| formula | symmetry | case | functional | remark | result | lab value |
|---|---|---|---|---|---|---|
| Zr2NCl | P-6m2 | +2.4% biaxial strain in the (0001) plane | MS2 | - | DOS within ~0.2 eV of EF 0.436 states/eV per atom; Fermi velocity averaged over the Fermi surface 3.724 10⁵ m/s | - |
| Ba2RuNbO6 | P4/mmm | - | DFT (PBE) | - | DOS within ~0.2 eV of EF 0.258 states/eV per atom; spin polarization near EF -40.90 %; largest local spin magnetic moment μ_spin 0.944 μ_B | - |
| TaW2Re | F-43m | - | DFT (r2SCAN) | doubtful | DOS within ~0.2 eV of EF 0.386 states/eV per atom | - |
| Ni3Pt | Imm2 | - | DFT (PBE) | - | DOS within ~0.2 eV of EF 1.799 states/eV per atom; Fermi velocity averaged over the Fermi surface 1.911 10⁵ m/s; spin polarization near EF -78.81 %; largest local spin magnetic moment μ_spin 0.720 μ_B | - |
| Ru2Rh | C2/c | -2.4% uniaxial strain along [001] | DFT (PBEsol) | - | DOS within ~0.2 eV of EF 0.858 states/eV per atom | - |
| CsCl-type PdAl | - | - | DFT (r2SCAN) | - | DOS within ~0.2 eV of EF 0.299 states/eV per atom; Fermi velocity averaged over the Fermi surface 10.42 10⁵ m/s; shear modulus (VRH average) 59.96 GPa; Young's modulus E in the Hill approximation 161.3 GPa; elastic tensor component C11 214.9 GPa; elastic tensor component C12 152.2 GPa | - |
| TiRh | Pm-3m | on the lattice of FeRh | DFT (r2SCAN) | - | DOS within ~0.2 eV of EF 1.231 states/eV per atom; Fermi velocity averaged over the Fermi surface 3.967 10⁵ m/s; elastic tensor component C11 226.2 GPa; elastic tensor component C12 346.0 GPa; elastic tensor component C44 88.05 GPa | - |
| Co6Pd | C2/m | +2.4% biaxial strain in the (001) plane, other dimensions held | DFT (PBEsol) | - | DOS within ~0.2 eV of EF 1.102 states/eV per atom; spin polarization near EF -75.04 %; largest local spin magnetic moment μ_spin 1.749 μ_B; ⟨σ∥⟩ (tension positive) 11.02 GPa | - |
| MoSiC2 | P3m1 | - | DFT (PBEsol) | - | DOS within ~0.2 eV of EF 0.428 states/eV per atom | - |
| Ti3Pd3GeSi2 | P-62m | -1.2% biaxial strain in the (0001) plane | DFT (r2SCAN) | - | DOS within ~0.2 eV of EF 0.492 states/eV per atom; E_strained − E_unstrained 3.723 meV atom⁻¹; ⟨σ∥⟩ (tension positive) -3.188 GPa | - |
| Ge5Sn3 | P3m1 | -2% biaxial strain in the (11-20) plane | DFT (PBE) | - | DOS within ~0.2 eV of EF 0.074 states/eV per atom; E_strained − E_unstrained 8.057 meV atom⁻¹; ⟨σ∥⟩ (tension positive) -2.217 GPa | - |
| Fe2AlB2 MAB phase | - | +1.6% biaxial strain in the (001) plane | DFT (r2SCAN) | - | DOS within ~0.2 eV of EF 0.160 states/eV per atom; spin polarization near EF 47.82 %; largest local spin magnetic moment μ_spin 1.610 μ_B | Fe2AlB2 (Cmmm): ordered moment = 1.3 μB (for Fe, at 8 K, by neutron diffraction, on a powder) |
| TiWC | P3m1 | - | DFT (PBEsol) | - | DOS within ~0.2 eV of EF 0.344 states/eV per atom; Fermi velocity averaged over the Fermi surface 2.223 10⁵ m/s; shear modulus (VRH average) 125.1 GPa; Young's modulus E in the Hill approximation 322.9 GPa; elastic tensor component C11 475.1 GPa; elastic tensor component C12 171.3 GPa | - |
| CdCo2O3 | P3m1 | - | DFT (PBE) | not the ground state; doubtful | DOS within ~0.2 eV of EF 0.626 states/eV per atom; spin polarization near EF -80.78 % | - |
| LaCoO2Te | Pmm2 | - | DFT (r2SCAN) | doubtful: the average over energy may be far from the value at the Fermi level itself, and can even change the other way | DOS within ~0.2 eV of EF 0.232 states/eV per atom | - |
| NbOF2 | P4/mmm | - | SCAN | - | DOS within ~0.2 eV of EF 0.512 states/eV per atom; Fermi velocity averaged over the Fermi surface 4.001 10⁵ m/s | - |